## Lu3ScGe4 in Cm
HSE12 results
calculated E_gap: 0.0 eV

## Y2Ru3Cu in R-3m
hybrid DFT (HSE06) results
calculated E_gap: 0.0 eV

## BeCdSiO4 in I-4
DFT (PBEsol) results
C13: 88.15 GPa
C33: 119.0 GPa
C44: 63.53 GPa
Hill-averaged Poisson ratio: 0.300
speed of sound (longitudinal, polycrystalline): 6.457 km s⁻¹
vt (polycrystal): 3.450 km s⁻¹

## manganese aluminum boride MAB phase
DFT (PBEsol) results
cell volume per atom: 9 Å3/atom
measured: volume 9.35 Å³/atom (diffraction)

## H3Se2 in P1
rev-vdW-DF2 results
formation enthalpy: 0.1 eV atom⁻¹

## MgZnLa2Al2 in Immm
r2SCAN+SOC results
formation enthalpy: -0.3 eV atom⁻¹

## Zn3Al2S5Se in R3
DFT (r2SCAN) results
absorption edge at α = 10 μm⁻¹: 4.097 eV
reflectance R at λ = 589 nm: 17.40 %
refractive index at a wavelength of 589 nm: 2.431
k (589 nm): 0.000
refractive index at a wavelength of 193 nm: 2.565
k (193 nm): 1.741

## MgSbSe3 in R-3
r2SCAN+D3(BJ) results
cell volume per atom: 26 Å3/atom

## TiNbRu2Co2 in Imm2, +0.75% (010) biaxial strain
DFT (PBEsol) results
D(E) averaged from about 0.2 eV below to about 0.2 eV above EF: 1.225 states/eV per atom
strain energy Es: 1.844 meV per atom
average in-plane stress (tensile positive): 2.925 GPa

## Li2TeBr6 in R-3
rev-vdW-DF2 results
crystal density: 4.177 g/cm³
average nearest-neighbour interatomic distance: 2.733 Å
unit-cell parameter a: 6.756 Å
c: 18.73 Å
average of the 3 shortest interatomic distances from the Li site: 2.731 Å

## HfMnIr in Imma
PBEsol+DMFT results
maximum long-time d-shell magnetic moment in the paramagnetic phase: 1.814 μ_B
max. d-shell μ_inst: 2.599 μ_B

## Al4Zr2C5 in R-3m, +1% uniaxial strain along [1-100]
DFT (r2SCAN) results
strain averaged over the two transverse directions: -0.208 %

## Rb2SrF2I2 in I4/mmm
DFT (PBEsol) results
me*: 0.34 m0

## Hf3ZrO8 in R-3m
DFT-LDA results
remark: doubtful: it includes the strain energy of another functional's geometry
formation enthalpy: -4.0 eV atom⁻¹

## CdAl4As2P2S in Pm, under biaxial strain of +1.5% in the (001) plane, other dimensions fixed
hybrid DFT (HSE06) results
calculated E_gap: 2.2 eV

## Cu7Pb in Fm-3m
GFN1-xTB (tight binding) results
K0: 73 GPa

## HfCoSi in Pnma, +2.4% (001) biaxial strain
vdW-DF-cx results
D(E) averaged from about 0.4 eV below to about 0.4 eV above EF: 0.688 states/eV per atom

## magnesium aluminate in R3m, uniaxially strained by -1.2% along [11-20]
hybrid DFT (HSE06) results
c: 56.07 Å
crystal density: 3.610 g/cm³
average nearest-neighbour interatomic distance: 1.893 Å
distance from aluminum to the closest atom in its first coordination shell: 1.804 Å
longest Al bond length in the first coordination shell: 2.049 Å
strain averaged over the two transverse directions: 0.312 %
measured: unstrained MgAl2O4 (spinel, Fd-3m): density 3.55 g/cm³

## PbGe7SeTe7 in Cm
DFT (r2SCAN) results
directionally averaged hole effective mass (harmonic mean): 0.229 m0

## indium selenide chloride in Pmmn
HSE06+D3 results
cell volume per atom: 26 Å3/atom

## Zr5Ni4Al in P4/m, uniaxially strained by -1.6% along [110]
EAM (force field) results
cell volume per atom: 17 Å3/atom

## InAlPBi in P3m1
DFT (PBEsol) results
lowest q = 0 optical phonon frequency ν_opt (minus sign if imaginary): 17.23 cm-1

## SrAuP in P6_3/mmc
PET-OMat-S (machine-learned potential) results
K0: 65 GPa

## BaCaHgP2 in P1, P1 order with 64% unlike pairs
EV93 results
me*: 0.25 m0

## In6GaAlN8 in P3m1
GFN1-xTB (tight binding) results
remark: without LO-TO splitting
highest-frequency Γ mode without LO–TO splitting: 490 cm-1

## aluminum diboride in P6/mmm, uniaxially strained by +2% along [11-20]
SevenNet-0 (machine-learned potential) results
cell volume per atom: 9 Å3/atom

## CuAlOSe in P4/nmm, at 0.5 GPa
rev-vdW-DF2 results
cell volume per atom: 14 Å3/atom

## Mg2HgZnS4 in Cm, +1.5% (010) biaxial strain
DFT (PBEsol) results
cell volume per atom: 23 Å3/atom

## AuCu3 in I4/mmm
HLE17 results
D(E) averaged from about 0.2 eV below to about 0.2 eV above EF: 0.254 states/eV per atom
average Fermi velocity: 12.28 10⁵ m/s

## BeHg4Se3S2 in Imm2, at 2 GPa
hybrid DFT (HSE06) results
calculated E_gap: 0.4 eV

## Sn2SiSe3S in Cc
DFT (PBEsol) results
directionally averaged hole effective mass (harmonic mean): 0.415 m0
energy relative to the Cm ordering with 56% unlike pairs: -16.77 meV per atom

## IrPb in Cmcm
DFT (r2SCAN) results
crystal density: 15.78 g/cm³
average nearest-neighbour interatomic distance: 2.778 Å
unit-cell parameter a: 4.140 Å
b-axis lattice constant: 7.176 Å
c: 5.657 Å
average of the 6 shortest interatomic distances from the Pb site: 2.778 Å